First-principles data

With r2SCAN0, we obtain for CaMgCl4 in C2/m (-1% uniaxial strain along [010]) a calculated VBM–CBM gap of 7.65 eV.
With PBE0, we obtain for HfSi2O6 in C222 (-2.4% biaxial strain in the (100) plane, other dimensions held) a calculated VBM–CBM gap of 7.40 eV.
Calculations on Fe4CoNi3 in P4mm (+1.2% biaxial strain parallel to (100)) with DFT-PBEsol yield a calculated VBM–CBM gap of 0.00 eV.
With vdW-DF-cx, we obtain for Co2Ni in Cm (under uniaxial strain of +1% in the [001] direction) a calculated VBM–CBM gap of 0.00 eV.
Calculations on marcasite-type ruthenium diantimonide with DFT-PBE (remark: doubtful: the gap is so narrow that the bands may be crossed or inverted) yield a calculated VBM–CBM gap of 0.03 eV. Measurements on it find a band gap of 0.29 eV (marcasite, single crystal, electrical resistivity).
Calculations on YSeH in P-6m2 with GW (G0W0@PBE) yield a calculated VBM–CBM gap of 2.39 eV.
Calculations on WMoS3Se in P3m1 (-1.2% uniaxial strain along [0001]) with HSE06@PBE yield a calculated VBM–CBM gap of 1.05 eV.
With DFT-PBEsol, we obtain for ordered Ta0.5Nb0.5MoAl6 in Pmmm (under uniaxial strain of -3.6% in the [100] direction) a calculated VBM–CBM gap of 0.00 eV.
With HSE06@PBE, we obtain for ordered W0.5Mo0.5SSe in P-6m2 (-3.6% biaxial strain parallel to (0001)) a calculated VBM–CBM gap of 1.38 eV. Experimentally, W0.5Mo0.5SSe (alloy, P63/mmc) has an optical gap of 1.74 eV (nanostructure, UV-Vis absorbance).
Calculations on ilmenite-type zinc metatitanate in R-3 with HSEsol yield a calculated VBM–CBM gap of 4.73 eV. Experimentally, it has a band gap of 3.1 eV.
With WC, we obtain for Pb3GeSn2 in P3m1 (P = 4 GPa) a calculated VBM–CBM gap of 0.00 eV.
Calculations on cubic germanium telluride in Fm-3m with GW (G0W0@PBE) yield a calculated VBM–CBM gap of 0.43 eV. In the lab, GeTe (distorted rock salt, R3m) shows a band gap of 0.6 eV.
With DFT-r2SCAN, we obtain for Nb6PtPd in P4/mmm a calculated VBM–CBM gap of 0.00 eV.
Calculations on Zr3Mo3C4Si2 in P-3m1 with DFT-PBEsol yield a calculated VBM–CBM gap of 0.00 eV.
With HSE06@PBE, we obtain for CaAl2ZrO6 in P4/mmm a calculated VBM–CBM gap of 3.66 eV.
Calculations on a sheet of BiSb5Se2Te7 with DFT-r2SCAN yield a calculated VBM–CBM gap of 0.81 eV.
With r2SCAN+D3(BJ)-ATM, we obtain for ZrSnHf2Si4O16 in Immm a calculated VBM–CBM gap of 2.78 eV.
With DFT (LDA), we obtain for Ga2AlAs3 in P3m1 a calculated VBM–CBM gap of 0.78 eV.
With DFT-PBE, we obtain for tantalum pentoxide in I4/mmm (P = 4.5 GPa) a calculated VBM–CBM gap of 1.74 eV. In experiments on Ta2O5 (phase not stated) at ambient pressure, the band gap is 3.9 eV.
With DFT-PBEsol, we obtain for Pb3ZrTi2O9 in Cmm2 (uniaxially strained by +3.6% along [010], zero transverse strain) a calculated VBM–CBM gap of 1.96 eV.
With DFT-PBE, we obtain for ordered GaP0.2As0.8 in I-4 (+1.5% biaxial strain parallel to (001)) a calculated VBM–CBM gap of 0.21 eV. Experimentally, unstrained GaP0.2As0.8 (alloy, F-43m) has a band gap of 1.62 eV (300 K).
Calculations on CoAu2InSb in P3m1 with DFT-r2SCAN yield a calculated VBM–CBM gap of 0.00 eV.
Calculations on Pb3SnTi2O9 in P4/mmm with DFT-HSE06 yield a calculated VBM–CBM gap of 2.92 eV.
Calculations on ordered MoSSe0.5Te0.5 in P3m1 (under uniaxial strain of -2% in the [0001] direction) with GW (G0W0@PBE) (remark: doubtful) yield a calculated VBM–CBM gap of 0.56 eV.